Calculated properties

Al2NP (P-6m2)
functional: rVV10
V/N: 17.6 Å3/atom

ilmenite NaSbO3 (R-3)
functional: MACE-MPA-0 (machine-learned potential)
V/N: 13.4 Å3/atom
lab value: volume 12.92 Å³/atom (diffraction)

α-quartz SiO2 (P3221)
functional: PET-OMAD-S (machine-learned potential)
V/N: 12.9 Å3/atom
lab value: volume 12.56 Å³/atom (diffraction)

ordered Cs0.5Li0.5PbCl3 (P4/mmm)
functional: GGA-PBE
V/N: 36.9 Å3/atom

NbMo3S7Se (Pm), +3% (001) biaxial strain
functional: rev-vdW-DF2
V/N: 19.3 Å3/atom

antiperovskite Sr3SnO (Pm-3m)
functional: r²SCAN
V/N: 27.4 Å3/atom

Pb (Fm-3m)
functional: PET-OMAD-S (machine-learned potential)
V/N: 30.1 Å3/atom
lab value: volume 30.32 Å³/atom (diffraction)

ordered In0.5Al0.5N (P3m1), -0.8% (0001) biaxial strain
functional: GGA-PBEsol
V/N: 12.8 Å3/atom